| Crystal | Space group | Case | Method | Result | expt. |
|---|---|---|---|---|---|
| Ti3Co2Pd2As4 | No. 6 | point defect Pt_Pd (10-fold site), 1 out of 6 | DFT-r2SCAN | lattice constant a 6.260 Å; lattice constant b 3.777 Å; lattice constant c 7.182 Å; mean distance from the doped site to its 10 nearest neighbours 2.751 Å; change in volume per atom -0.030 % | - |
| ordered In0.5Ga0.25Al0.25P | No. 121 | point defect Si_Al, 1 out of 4 | DFT-r2SCAN | lattice constant a 5.693 Å; lattice constant c 11.27 Å; mean distance from the doped site to its 4 nearest neighbours 2.296 Å; change in volume per atom -0.262 % | - |
| monoclinic barium iridate | No. 12 | point defect Cu_Ir (site 2 of 4), 1 out of 6 | DFT-r2SCAN | lattice constant a 10.00 Å; lattice constant b 5.746 Å; lattice constant c 15.09 Å; mean distance from the doped site to its 6 nearest neighbours 2.067 Å; change in volume per atom -1.016 % | - |
| NbSe2 | Cm | As substituting for Se (site 2 of 2), 1 in 24 | r²SCAN+D3(BJ) | lattice constant a 5.984 Å; lattice constant b 3.458 Å; lattice constant c 6.679 Å; mean distance from the doped site to its 3 nearest neighbours 2.570 Å; change in volume per atom -0.202 % | - |
| Na2ThF6 | P321 | O substituting for F (3-fold site), 1 in 18 | DFT-HSE06 | lattice constant a 6.045 Å; lattice constant c 3.847 Å; mean distance from the doped site to its 3 nearest neighbours 2.413 Å; change in volume per atom 0.751 % | - |
| Zr4PN2 | Cmcm | - | DFT-r2SCAN | lattice constant a 3.398 Å; lattice constant b 10.87 Å; lattice constant c 11.40 Å | - |
| FePt6Cu | P4/mmm | Co substituting for Fe, 1 in 4 | DFT-r2SCAN | lattice constant a 3.878 Å; lattice constant c 7.719 Å; mean distance from the doped site to its 12 nearest neighbours 2.735 Å; change in volume per atom -0.191 % | - |
| Sc2GeSb2Te7 | P-3m1 | - | r²SCAN+rVV10 | lattice constant a 4.200 Å; lattice constant c 24.17 Å | - |
| PdNF | No. 2 | - | DFT-PBEsol | lattice constant a 2.969 Å; lattice constant b 5.240 Å; lattice constant c 5.564 Å | - |
| Y4Sb3Bi | Pm-3m | Se substituting for Bi, 1 in 4 | DFT-r2SCAN | lattice constant a 6.204 Å; mean distance from the doped site to its 6 nearest neighbours 3.051 Å; change in volume per atom -1.660 % | - |
| tetragonal BaTiO3 | P4mm | - | DFT-HSE06 | lattice constant a 3.957 Å; lattice constant c 4.107 Å | a = 3.99, c = 4.04 Å (tetragonal perovskite) |
| Ni4Cu3Al7 | No. 38 | point defect Zn_Ni (site 3 of 4), 12.5% Zn substitution | DFT-r2SCAN | lattice constant a 2.958 Å; lattice constant b 4.093 Å; lattice constant c 28.66 Å; mean distance from the doped site to its 8 nearest neighbours 2.570 Å; change in volume per atom 1.688 % | - |
| Zr2Pd4ZnAl | No. 164 | - | DFT-r2SCAN | lattice constant a 4.282 Å; lattice constant c 8.570 Å; density 8.547 g/cm³; mean distance to the nearest neighbour 2.644 Å; shortest distance between two atoms 2.579 Å | - |
| four-layer hexagonal barium ruthenate | - | point defect Bi_Ru, 1 out of 8 | DFT-r2SCAN | lattice constant a 5.766 Å; lattice constant c 9.820 Å; mean distance from the doped site to its 6 nearest neighbours 2.294 Å; change in volume per atom 4.930 % | - |
| Ru2Rh | P3m1 | - | DFT-PBEsol | lattice constant a 2.692 Å; lattice constant c 25.56 Å | - |
| AgNiTe2 | R-3m | Mg substituting for Ag, 1 in 7 | DFT-r2SCAN | lattice constant a 3.837 Å; lattice constant c 20.49 Å; mean distance from the doped site to its 6 nearest neighbours 2.973 Å; change in volume per atom 0.413 % | - |
| Pt2AuZn7 | No. 156 | point defect Ni_Pt (8-fold site), 1 out of 6 | DFT-r2SCAN | lattice constant a 4.273 Å; lattice constant c 10.14 Å; mean distance from the doped site to its 8 nearest neighbours 2.468 Å; change in volume per atom -1.341 % | - |
| BaSr2Zn | C2/m | Cd substituting for Zn, 1 in 8 | DFT-r2SCAN | lattice constant a 8.189 Å; lattice constant b 8.194 Å; lattice constant c 11.39 Å; mean distance from the doped site to its 8 nearest neighbours 3.517 Å; change in volume per atom 0.769 % | - |
| H3GaNF3 | No. 5 | point defect Zn_Ga, 1 out of 6 | DFT-r2SCAN | lattice constant a 5.455 Å; lattice constant b 9.628 Å; lattice constant c 5.452 Å; mean distance from the doped site to its 6 nearest neighbours 1.973 Å; change in volume per atom -0.380 % | - |
| SbSeCl | R-3m | Ge substituting for Sb, 1 in 8 | r²SCAN+D3(BJ) | lattice constant a 3.981 Å; lattice constant c 36.45 Å; mean distance from the doped site to its 6 nearest neighbours 2.622 Å; change in volume per atom -1.302 % | - |
| Ca4PdO6 | No. 167 | point defect Mg_Ca (6-fold site), 1 out of 16 | DFT-r2SCAN | lattice constant a 9.263 Å; lattice constant c 11.08 Å; mean distance from the doped site to its 6 nearest neighbours 2.160 Å; change in volume per atom -1.302 % | - |
| chalcopyrite copper gallium sulfide | No. 122 | - | DFT-r2SCAN | lattice constant a 5.319 Å; lattice constant c 10.51 Å | a = 5.355, c = 10.485 Å |
| RhCu5 | No. 6 | - | DFT-r2SCAN | lattice constant a 2.609 Å; lattice constant b 4.207 Å; lattice constant c 6.690 Å; density 9.696 g/cm³; mean distance to the nearest neighbour 2.515 Å; mean distance from Rh to its 12 nearest neighbours 2.587 Å | - |
| AgHg2InS4 | No. 121 | point defect Zn_Hg, 1 out of 8 | DFT-r2SCAN | lattice constant a 5.875 Å; lattice constant c 11.52 Å; mean distance from the doped site to its 4 nearest neighbours 2.360 Å; change in volume per atom -1.839 % | - |